First-principles data

Crystal, Symmetry, Case, Functional, Remark, Result, experimental value
MgPbO2, P4/nmm, -, DFT-r2SCAN, doubtful: it includes the strain energy of another functional's geometry, formation enthalpy -1.9 eV atom⁻¹, -
ZrTiO4, I-4m2, "+3% uniaxial strain along [001], other dimensions held", rigid-ion Morse (force field), without LO-TO splitting, highest Γ-point phonon frequency 911 1/cm, "unstrained ZrTiO4 (alloy, Pbcn): highest zone-centre phonon 799 cm⁻¹ (Raman spectroscopy)"
rock-salt ScN, Fm-3m, -1.5% biaxial strain in the (001) plane, DFT-PBE, -, V/N 11 Å3/atom, unstrained ScN (Fm-3m): volume 10.94 Å³/atom (diffraction)
LaPb2TaO6, #146, R3 order with 64% unlike pairs, DFT-PBEsol, -, V/N 16 Å3/atom, -
B4 MgS, -, -, DFT-r2SCAN, without LO-TO splitting, highest Γ-point phonon frequency 342 1/cm, MgS (Fm-3m): highest zone-centre phonon 240 cm⁻¹ (infrared spectroscopy)
Ag3Co3Sn2, R-3m, -, DFT-PBE, -, V/N 16 Å3/atom, -
MnCdTe2, R3m, at 2 GPa, DFT (LDA), not the ground state, largest on-site spin moment 4.697 μB, -
Au2PdIn3Sn6, #8, -, DFT-PBE, -, formation enthalpy -0.1 eV atom⁻¹, -
W2SSe2Te, #8, -, rev-vdW-DF2, -, orientationally averaged effective hole mass (harmonic average) 0.995 m_0, -
Sr2HfSnO6, #123, -, DFT-PBEsol, -, m_e* 0.32 m_0, -
PbSiBi2, #160, -, DFT-PBEsol, -, lattice constant a 4.863 angstrom; lattice parameter c 19.73 angstrom; volumetric mass density 8.051 g/cm^3; average nearest-neighbour interatomic distance 2.873 angstrom, -
AgCrS2, #160, +2% uniaxial strain along [0001], DFT-r2SCAN, -, lattice constant a 3.505 angstrom; lattice parameter c 20.76 angstrom; volumetric mass density 5.051 g/cm^3; average nearest-neighbour interatomic distance 2.416 angstrom; shortest Cr–X distance (X in the first shell) 2.392 angstrom; maximum distance from Cr to its first-shell neighbors 2.444 angstrom, "unstrained AgCrS2 (rhombohedral, R3m): a = 3.498, c = 20.537 Å (300 K, hexagonal setting, neutron powder diffraction)"
Ga3AlN4, #8, on the lattice of In3AlN4, DFT-PBEsol, -, orientationally averaged effective hole mass (harmonic average) 0.237 m_0, -
AgCu2Sb, #216, -, DFT-r2SCAN, -, V/N 17 Å3/atom, -
CePdGa6, #123, -, DFT-PBE, -, V/N 19 Å3/atom, -
CdZnNBr, #160, on the lattice of MgZnNBr, PBE+D3(BJ), -, calculated bandgap 0.0 eV, -
CaCdS2O8, #38, +2.4% uniaxial strain along [100], DFT-PBEsol, -, m_e* 0.52 m_0, -
LaMn2Si2, #139, -, DFT-PBEsol, -, lattice constant a 3.966 angstrom; lattice parameter c 10.51 angstrom; volumetric mass density 6.128 g/cm^3; average nearest-neighbour interatomic distance 2.509 angstrom; shortest La–X distance (X in the first shell) 3.113 angstrom; maximum distance from La to its first-shell neighbors 3.291 angstrom, "a = 4.114, c = 10.611 Å (ThCr2Si2 type, powder, X-ray diffraction)"
InAl6P5As2, #44, -, PET-MAD-S 1.6 (machine-learned potential), -, V/N 22 Å3/atom, -
Fe3CoNi, #42, -, PET-OMat-S (machine-learned potential), without LO-TO splitting, highest Γ-point phonon frequency 289 1/cm, -
Sb2Se2Te, #166, -0.5% uniaxial strain along [1-100], HSE06@PBE, -, calculated bandgap 0.4 eV, -
Pd2SnGe, #31, -3% uniaxial strain along [100], DFT (LDA), doubtful, E_strain 2.793 meV per atom, -
H2ZrMoO6, #148, -, DFT-PBE, -, orientationally averaged effective hole mass (harmonic average) 0.718 m_0, -
Ta3VO10, #6, -3% biaxial strain in the (001) plane, DFT-PBEsol, -, m_e* 3.19 m_0, -
MoSe2, -, "two-dimensional crystal, +2.4% uniaxial strain in its plane, at right angles to a shortest lattice vector", TPSS, -, wavenumber of the lowest-lying optical phonon at the Brillouin zone centre (negative if imaginary) 162.5 1/cm, -
PbCdS2, #8, at 0.5 GPa, r²SCAN+rVV10, -, lattice constant a 11.72 angstrom; cell parameter along the b axis 3.912 angstrom; lattice parameter c 4.084 angstrom; volumetric mass density 6.806 g/cm^3; average nearest-neighbour interatomic distance 2.678 angstrom; shortest Pb–X distance (X in the first shell) 2.836 angstrom, -
antifluorite Be2C, -, +2.4% biaxial strain in the (110) plane, DFT-PBEsol, -, V/N 7 Å3/atom, unstrained Be2C (Fm-3m): volume 6.77 Å³/atom (diffraction)
CdZnO2, P-4m2, -, DFT-PBE, -, V/N 14 Å3/atom, -
H2MnO2, #12, -, PBE0, -, net magnetization 0.0 μB/atom, -
ZrTi2PtSi4, Pm, -, PET-OMat-S (machine-learned potential), -, wavenumber of the lowest-lying optical phonon at the Brillouin zone centre (negative if imaginary) 58.38 1/cm, -
Bi2MoN2O2, #187, at 2.5 GPa, DFT-PBE, -, electronic DOS in a window of about ±0.2 eV centered on the Fermi energy 0.434 states/eV per atom, -
Sr2ZrTiO6, #123, P4/mmm order with 67% unlike pairs, DFT-PBEsol, -, V/N 13 Å3/atom, -